Simulation summary

- Ru7B3 (P63mc): r2SCAN formation energy from the elements -0.14 eV per atom
- AlBBeN2O (#160): r2SCAN bulk modulus K 281 GPa
- Cs4Cu5F24HfIn2 (#2): r2SCAN+U formation energy from the elements -2.70 eV per atom
- AuCaGaO4 (#19): r2SCAN calculated VBM–CBM gap 2.65 eV
- CaPd5 (#191): r2SCAN cell volume per atom 17.9 Å³/atom [measured: volume 16.15 Å³/atom (diffraction)]
- CrMoN5Sc2 (#156): r2SCAN formation energy from the elements -1.26 eV per atom
- Al4Fe2NiPd (#166): r2SCAN+rVV10 cell volume per atom 12.5 Å³/atom
- (110) AsY surface (#216): r2SCAN E_surf 0.83 J m-2
- CuCdSi3As5 (C2221): r2SCAN+rVV10 net spin moment 0.00 μB/atom
- Ni2ScSi2 (#139): r2SCAN density 5.29 g/cm3, formation energy ΔE_cp relative to the most competing phases -36 meV/atom, cohesive energy 5.34 eV per atom, DOS at the Fermi level 0.68 per eV per atom
- Nd2Pd3Sb4 (#51): r2SCAN+rVV10 formation energy from the elements -0.90 eV per atom
- BaN4WZr (#12): r2SCAN calculated VBM–CBM gap 2.57 eV
- N4Ti3V (#65): r2SCAN bulk modulus K 283 GPa
- N2O7V (#2): r2SCAN+U+rVV10 cell volume per atom 13.5 Å³/atom
- (010) Ge surface (#4): r2SCAN E_surf 0.84 J m-2 [measured: Ge (Fd-3m): surface energy 1.06 J/m² ({111} implied)]
- ZrMnP2S (C2/m): r2SCAN+rVV10 density 5.01 g/cm3, formation energy ΔE_cp relative to the most competing phases 50 meV/atom, cohesive energy 5.01 eV per atom, DOS at the Fermi level 0.23 per eV per atom
- Ca3AgCoFe3O12 (R3), (10-17) surface: r2SCAN E_surf 0.94 J m-2
- RhRu3 (#221): r2SCAN net spin moment 0.00 μB/atom
- Ca2RuIn (R3m): PET-OMat, harmonic, on a structure that the potential relaxed and DFT didn't lowest zone-center optical phonon frequency (MLIP, imaginary shown as negative) 7 cm⁻¹, MLIP highest zone-center phonon frequency without the non-analytical correction 261 cm⁻¹, lowest cell-doubling zone-boundary phonon frequency (MLIP, imaginary modes shown as negative) -24 cm⁻¹, frequency of the most unstable phonon mode with a machine-learned interatomic potential (negative, or 0 if all modes are stable) -24 cm⁻¹, highest phonon wavenumber calculated with a machine-learning force field 261 cm⁻¹
- GaMn (#4): r2SCAN maximum on-site magnetic moment 3.52 μ_B, spontaneous magnetization 0.00 T, abs((N_↑ − N_↓)/(N_↑ + N_↓)) at E_F 0.00 %, FM stabilisation energy against the most favourable competing order -39.5 meV per magnetic atom [measured: GaMn (L1_0, P4/mmm): saturation magnetisation 0.78 T]
- O4SnSr3 (#36): r2SCAN cell volume per atom 17.2 Å³/atom
- Sn3Sr (#164), spin polarisation off: r2SCAN+rVV10 density 5.47 g/cm3, cohesive energy 3.52 eV per atom, DOS at the Fermi level 0.065 per eV per atom
- Ga2MoO5 (#2): r2SCAN net spin moment 0.00 μB/atom
- B6Fe6Os3ScY2 (#166): r2SCAN, under hydrostatic pressure hydrostatic bulk modulus 198 GPa